{"formula": "Bi1 Mg3 Rh3", "sg": "R-3m", "case": "Au_Bi defect, on 1 of 4 sublattice sites", "xc": "HISS", "DOS within ~0.4 eV of EF [states/eV per atom]": 0.161}
{"formula": "Au2 Fe1 Ni1", "sg": "P4mm", "case": "neutral V_Au defect (next to 8 Au, 1 Fe and 4 Ni), simulation box of 32 atoms", "xc": "r²SCAN", "remark": "doubtful", "total magnetization of the cell [μB]": 30.73}
{"formula": "Al5 As3 Bi1 In1 P2", "sg": "P1", "xc": "HSE06", "theoretical E_gap [eV]": 1.62}
{"formula": "Co1 La6 Zn2", "sg": "P-62m", "case": "Al_Zn defect, on 1 of 6 sublattice sites", "xc": "r²SCAN", "DOS within ~0.4 eV of EF [states/eV per atom]": 1.140}
{"formula": "YInO3", "sg": "Pnma", "case": "Hg substituting for In, 1 in 8", "xc": "r²SCAN", "theoretical width of the largest electronic gap close to EF [eV]": 2.046, "theoretical E_gap (HOMO-LUMO) [eV]": 0.424, "expt.": "undoped YInO3 (P63cm): band gap 3.8 eV (powder, diffuse reflectance edge)"}
{"formula": "Ag1 C2 Na1", "sg": "P4/mmm", "case": "(1 1 0) facet, d_slab = 7.9 Å", "xc": "r²SCAN", "ionisation energy [eV]": 5.51}
{"formula": "Si1 Sn3 Sr4", "sg": "Pmm2", "xc": "r²SCAN", "cell parameter a [Å]": 4.427, "b [Å]": 5.030, "cell parameter along the c axis [Å]": 11.91, "D_calc [g/cm³]": 4.599, "mean nearest-neighbour distance [Å]": 3.126, "average bond length from Si to its 2 closest atoms [Å]": 2.780}
{"formula": "Ga2 Lu1 Ni1", "sg": "Cmcm", "xc": "PBEsol", "DOS within ~0.4 eV of EF [states/eV per atom]": 0.394, "Hill-averaged shear modulus GH [GPa]": 64.27, "Hill-averaged Young's modulus [GPa]": 162.1, "Poisson's ratio νH in the Hill approximation": 0.261, "longitudinal acoustic velocity (polycrystalline average) [km s⁻¹]": 4.523, "transverse wave speed cT in a polycrystalline solid [km s⁻¹]": 2.573}